Simulation summary

1. Rb2Sb2Si (Ibam): r²SCAN+rVV10 (remark: without LO-TO splitting) highest Γ-point phonon frequency 364 cm-1
2. Al2SrTe4 (I422): r²SCAN+rVV10 (remark: without LO-TO splitting) highest Γ-point phonon frequency 354 cm-1
3. lithium carbodiimide (I4/mmm): r²SCAN+D4 (remark: without LO-TO splitting) highest Γ-point phonon frequency 2066 cm-1 [expt.: highest zone-centre phonon 2035 cm⁻¹ (powder, diffuse-reflectance FTIR)]
4. Bi4Re2O13 (P-1): r²SCAN+rVV10 (remark: without LO-TO splitting) highest Γ-point phonon frequency 1008 cm-1
5. tetragonal AuBr3Cs perovskite (I4/mmm): r²SCAN+rVV10 (remark: without LO-TO splitting) highest Γ-point phonon frequency 235 cm-1
6. Co2FeP6 (Pnnm): DFT (r2SCAN) (remark: without LO-TO splitting) highest Γ-point phonon frequency 505 cm-1
7. RuSi2P2 (Cc): DFT (r2SCAN) (remark: without LO-TO splitting) highest Γ-point phonon frequency 527 cm-1
8. KSn4(PO4)3 (F-43c): r²SCAN+rVV10 (remark: without LO-TO splitting) highest Γ-point phonon frequency 1073 cm-1
9. CaCsO4Ta (R-3): DFT (r2SCAN) (remark: without LO-TO splitting) highest Γ-point phonon frequency 856 cm-1
10. AuCuS (Cmcm): hybrid DFT (HSE06) (remark: without LO-TO splitting) highest Γ-point phonon frequency 363 cm-1
11. Ba2O6PY (Fm-3m): r²SCAN+rVV10 (remark: without LO-TO splitting) highest Γ-point phonon frequency 769 cm-1
12. NaSH·H2O (Cc): DFT (r2SCAN) (remark: without LO-TO splitting) highest Γ-point phonon frequency 3306 cm-1
13. lithium magnesium orthosilicate (I-4): hybrid DFT (HSE06) (remark: without LO-TO splitting) highest Γ-point phonon frequency 893 cm-1
14. Al3Ge3INa4O12 (P-43n): DFT (r2SCAN) (remark: without LO-TO splitting) highest Γ-point phonon frequency 965 cm-1
15. cubic Na3Sb (Fm-3m): DFT (r2SCAN) (remark: without LO-TO splitting) highest Γ-point phonon frequency 169 cm-1
16. BeCoH6Na (P3m1): DFT (r2SCAN) (remark: without LO-TO splitting) highest Γ-point phonon frequency 1951 cm-1